formula  space group  case  experiment  functional  remark  result
Au4Zr2Se3S3  Cm  -  -  DFT-r2SCAN  doubtful  direction-averaged hole mass m_h (harmonic mean) 0.791 m_0
Ba2Mg3In  R-3m, #166  -  -  DFT-HSE06  -  calculated band-gap energy 0.00 eV
Cu2CdSnS2Te2  Fmm2, #42  -  -  DFT (LDA)  without LO-TO splitting  top zone-centre optical mode 288 cm-1
FeTl3  P4_2/mnm, #136  -  -  DFT (LDA)  -  electronic DOS in a window of about ±0.4 eV centered on the Fermi energy 0.614 states/eV per atom; spin polarisation near the Fermi level -15.86 %; largest single-site spin moment (m_max) 2.629 μ_B
Lu3As2S  P-3m1, #164  same cell size and shape as Sc3As2S  -  DFT-PBEsol  -  300 K lattice-scattering resistivity in the basal plane 13.74 μΩ-cm; 300 K lattice-scattering resistivity along c 16.88 μΩ-cm; electron-phonon coupling parameter 0.238; electron MFP at 300 K 13.56 nm
Ti2GaN  R-3m, #166  at 10 GPa  -  DFT-HSE06  without LO-TO splitting  top zone-centre optical mode 655 cm-1
IrPdNi2Si2  P4mm, #99  -  -  DFT-r2SCAN  -  softest optical mode frequency at q = 0 (negative if unstable) 115.1 cm-1
Y2CN2O2  P6_3/mmc, #194  under uniaxial strain of +2.25% in the [0001] direction, other dimensions fixed  -  DFT-PBEsol  -  energy difference ΔE with respect to the unstrained lattice 5.127 meV/atom; uniaxial normal stress (compression negative) 5.256 GPa
MnPd8  I4/mmm  -  -  PBEsol+DMFT  -  largest screened d-shell local moment in the paramagnetic phase 4.179 μ_B; maximum equal-time d-shell moment 4.249 μ_B
LiScRhSb  F-43m, #216  -  -  DFT-PBEsol  -  bulk modulus K 119 GPa
NaGeP  P6_3mc, #186  -  -  PBEsol on HSE06 bands with spin–orbit coupling  -  isotropically averaged electron mobility μ_e at 300 K 225.5 cm²/(V s); 300 K electron mobility parallel to the basal plane 275.5 cm²/(V s); c-axis component of the electron mobility tensor at 300 K 125.5 cm²/(V s); hole mobility at 300 K averaged over x, y and z 36.60 cm²/(V s); basal-plane μ_p at 300 K 5.499 cm²/(V s); hole mobility μ_h along [001] at 300 K 98.80 cm²/(V s)
α-Ga4GeO8  -  -  -  r²SCAN+D3(BJ)-ATM  -  calculated band-gap energy 3.06 eV
Pb2Cd2S3Te  Pm, #6  [010] axis strained uniaxially by +1.5%  -  DFT-r2SCAN  -  softest optical mode frequency at q = 0 (negative if unstable) 23.67 cm-1; ε_∞ (isotropic average) 7.760; static refractive index n(0) averaged over directions 2.786
2H-TaS2  P6_3/mmc, #194  [1-100] axis strained uniaxially by +3%  unstrained TaS2 (2H, P63/mmc): highest zone-centre phonon 400 cm⁻¹ (Raman spectroscopy)  rev-vdW-DF2  without LO-TO splitting  top zone-centre optical mode 393 cm-1
NiGe  P2_13, #198  -  -  DFT-HSE06  doubtful: the average over energy may be far from the value at the Fermi level itself, and can even change the other way  electronic DOS in a window of about ±0.2 eV centered on the Fermi energy 0.230 states/eV per atom
KLi2As  R3m, #160  same cell size and shape as KLi2P  -  DFT-PBEsol  -  average nearest-neighbor distance ⟨d_NN⟩ 2.634 angstrom; average As-site bond length (6 nearest neighbors) 2.524 angstrom